ScAg5 (C2/m, No. 12), +1% biaxial strain in the (010) plane / SG4 / DOS near EF (about ±0.2 eV): 0.480 states/eV per atom
In4Ga2AlP7 (R3m, No. 160), -0.5% uniaxial strain along [1-100] / r²SCAN / electron effective mass: 0.13 m_e
InAl3As3P (Amm2) / HSE / electron effective mass: 0.31 m_e
C12H8N4O2 (C2/m, No. 12) / SevenNet-l3i5+D3(BJ) (machine-learned potential) / volume per atom: 9.8 Å³ per atom; vs experiment: volume = 9.90 Å³/atom (173 K, diffraction)
W2TiTe6 (P-6m2, No. 187) / optB86b-vdW (remark: doubtful: it includes the strain energy of another functional's geometry) / formation enthalpy: -0.21 eV per atom
L10 NiPt, +1.2% biaxial strain in the (100) plane / HSE / calculated Eg: 0.00 eV; vs experiment: unstrained Pt0.5Ni0.5 (alloy, disordered fcc, Fm-3m): band gap = 0 eV (a metal, no gap)
Nb2Mo3N5 (P-6m2, No. 187) / GGA-PBEsol / volume per atom: 10.2 Å³ per atom
Ge9C (I-4, No. 82) / GFN1-xTB (tight binding) / elastic tensor component C44: 47.76 GPa / VRH Poisson's ratio: 0.284 / empirical-model Hv: 6.104 GPa / longitudinal sound speed in the polycrystalline material: 5.106 km/s / transverse acoustic velocity vT in polycrystalline form: 2.805 km/s / θD from elastic constants: 334.7 K
CaAs4 (P2_1/c, No. 14) / PET-OMAD-S+D3(BJ) (machine-learned potential) / arithmetic mean of the Voigt and Reuss shear moduli: 11.87 GPa / VRH Young's modulus: 32.61 GPa / VRH Poisson's ratio: 0.374 / longitudinal sound speed in the polycrystalline material: 3.636 km/s / transverse acoustic velocity vT in polycrystalline form: 1.630 km/s / θD from elastic constants: 186.6 K
Ti2WMoCo8 (P3m1, No. 156) / r²SCAN (remark: doubtful) / calculated Eg: 0.00 eV
Hf2Mn (C2/m, No. 12), on the lattice of Hf2Mo / HSE12s / calculated Eg: 0.00 eV
CuCdZn2O4 (P3m1) / MACE-MPA-0 (machine-learned potential) (remark: without LO-TO splitting) / ω_max(Γ): 485 cm^-1